[HSE06 hybrid DFT] Al2Ga5PAs6 in I-4m2, Te dopant on an As site (site 2 of 3), 1 in 12 (remark: doubtful: it includes the strain energy of another functional's geometry): substitutional energy = 1.5 eV
[BEEF-vdW] Pt8Mn in I4/mmm: near-Fermi-level density of states (DOS, window half-width ≈ 0.4 eV) = 1.120 states/eV per atom, spin polarisation in the vicinity of the Fermi level = 21.32 %, maximum spin magnetic moment on a single atom = 3.699 μ_B
[DFT-LDA] RhBiBr6 in C2, freestanding sheet, 3 layers: E_vac − E_CBM = 5.1 eV
[r2SCAN meta-GGA] Ag3La5 in P4/mmm, (110)-oriented surface, 8.0 Å film: average nearest-neighbor distance ⟨d_NN⟩ = 3.190 Å, slab thickness d between the centres of the outermost atoms = 5.908 Å, closest atom–atom distance = 3.141 Å
[PBEsol+DMFT] Al3NiMn2 in P4/mmm, (110)-oriented surface, 5.9 Å film: max. long-lived d moment (PM state) = 3.367 μ_B, largest instantaneous d-shell magnetic moment = 3.533 μ_B
[EAM (force field)] Pt3W in P63/mmc: volume = 16 Å³/atom
[DFT-LDA] SnTiS2Se2 in P3m1: calculated gap between the highest occupied and lowest unoccupied levels = 0.021 eV
[HSE06 hybrid DFT] PtTeCl2, neutral Te-on-Pt antisite in a sheet, 32-atom cell: E_vac − E_CBM = 4.7 eV
[HSE06 hybrid DFT] Cs2Sr4BiSbO10 in C2/m: ΔH_f = -2.1 eV atom⁻¹
[r2SCAN meta-GGA] Al3NiCoRh in P3m1, In dopant on an Al site (next to 6 Al, 3 Co, 2 Ni and 3 Rh), 16.7% In: near-Fermi-level density of states (DOS, window half-width ≈ 0.4 eV) = 0.311 states/eV per atom, spin polarisation in the vicinity of the Fermi level = 19.55 %, maximum spin magnetic moment on a single atom = 1.234 μ_B
[GGA-PBEsol] ramsdellite TiO2 in Pnma, Cr dopant on a Ti site, 1 in 8 (remark: doubtful): calculated widest band gap in the vicinity of the Fermi level = 0.843 eV [measured: undoped TiO2 (phase not stated): band gap = 3.03 eV (0 K)]
[HSE06 hybrid DFT] FeAsO4 in C2, Mn dopant on a Fe site, 1 in 4 (remark: doubtful: it includes the strain energy of another functional's geometry): substitutional energy = 0.2 eV
[DFT-LDA] CuCd2GaS4 in Cm, (010) surface, 9.7 Å film: VBM depth below vacuum = 5.2 eV
[PET-OMat-S (machine-learned potential)] TiS2I2, Cl dopant on a S site (site 1 of 2) in a sheet, 1 in 12: substitutional energy = 0.1 eV
[r2SCAN meta-GGA] OsCs3O4 in I4/mmm, neutral vacancy on the Cs sublattice (4-fold site), 32-atom cell: average outward displacement of the defect's nearest neighbors = 0.155 Å, largest atomic shift in the host crystal = 1.260 Å
[WC] Cu2CaAs2 in P4/nmm, (100)-oriented surface, 6.2 Å film: near-Fermi-level density of states (DOS, window half-width ≈ 0.2 eV) = 0.553 states/eV per atom
[HSE06 hybrid DFT] LiTl2TiCl6, (10-10) film, about 12 Å thick (on the ordered crystal's own axes), with I for the outermost Cl: net spin moment = 0.1 Bohr magnetons per atom
[SevenNet-l3i5 (machine-learned potential)] monoclinic Cu2SiS3, Ag dopant on a Si site, 1 in 6: substitutional energy = 1.8 eV
[vdW-DF3-opt1] La2Cu2GeSn in P-6m2, (11-20)-oriented surface, 8.8 Å film (remark: doubtful): near-Fermi-level density of states (DOS, window half-width ≈ 0.2 eV) = 0.512 states/eV per atom
[GGA-PBEsol] ZnAg14Au in Amm2, neutral vacancy on the Ag sublattice (site 5 of 7), 32-atom cell, from the pure elements: formation energy = 0.9 eV
[HSE06 hybrid DFT] Zn5Se2Te3 in Imm2, neutral Te-on-Se antisite, 30-atom cell, from the pure elements (remark: doubtful: it includes the strain energy of another functional's geometry): formation energy = 0.6 eV
[DFT-LDA] GaIn3Sb4 in Cm, Se dopant on a Sb site (site 6 of 8), 1 in 24: calculated gap between the highest occupied and lowest unoccupied levels = 0.000 eV
[SCAN] SnCa2O4 in Pbam (remark: doubtful: it includes the strain energy of another functional's geometry): ΔH_f = -2.8 eV atom⁻¹
[PET-OMat-S (machine-learned potential)] hexagonal Na3P in P63/mmc, neutral vacancy on the P sublattice, 24-atom cell, P-rich: formation energy = 2.2 eV
[r2SCAN meta-GGA] orthorhombic CaTiO3 in Pnma, Mg substituting for Ca, 1 in 8: substitutional energy = 1.9 eV
[r2SCAN+D3(BJ)] AgC4N3 in Ima2, freestanding sheet, 2 layers: average nearest-neighbor distance ⟨d_NN⟩ = 1.311 Å, thickness between the outermost atoms = 8.088 Å, mean interlayer spacing ⟨d⟩ = 4.711 Å
[r2SCAN meta-GGA] Ca2ZrO4 in Pbam, H substituting for O (5-fold site), 1 in 16: cell spin magnetic moment = 1 μ_B, maximum spin magnetic moment on a single atom = 0.205 μ_B
[GGA-PBEsol] AlN in F-43m, Cr dopant on an Al site, 1 in 27: substitutional energy = 3.5 eV
[HSE06 hybrid DFT] Au2CuCo2Hf3 in Ama2: near-Fermi-level density of states (DOS, window half-width ≈ 0.4 eV) = 0.457 states/eV per atom
[EAM (force field)] Al3Co2Ti3 in P-62m (remark: doubtful: it relaxed to a cell whose proportions differ from the given one's by over 8%): bulk modulus B = 85 GPa
[PET-MAD-S 1.6+D3(BJ) (machine-learned potential)] LiScI4 in C2/m: ΔH_f = -1.7 eV atom⁻¹
[HSE06 hybrid DFT] Mo2NaRb3O8 in P-3m1, W dopant on a Mo site, 1 in 6: calculated widest band gap in the vicinity of the Fermi level = 6.138 eV, calculated gap between the highest occupied and lowest unoccupied levels = 6.138 eV [measured: undoped Mo2NaRb3O8 (P-3m1): optical gap = 4.84 eV (UV-vis-NIR diffuse reflectance edge)]